First-principles data

Q: What does DFT-PBEsol give for paratellurite (tellurium(IV) oxide) ((100) in-plane biaxial strain of -1.5%)?
A: The volume is 14 Å³ per atom.
As measured, unstrained TeO2 (P41212) has a volume of 14.70 Å³/atom (diffraction).

Q: What does DFT-PBE give for LaNi2SnGe [I4mm, No. 107]?
A: The volume is 19 Å³ per atom.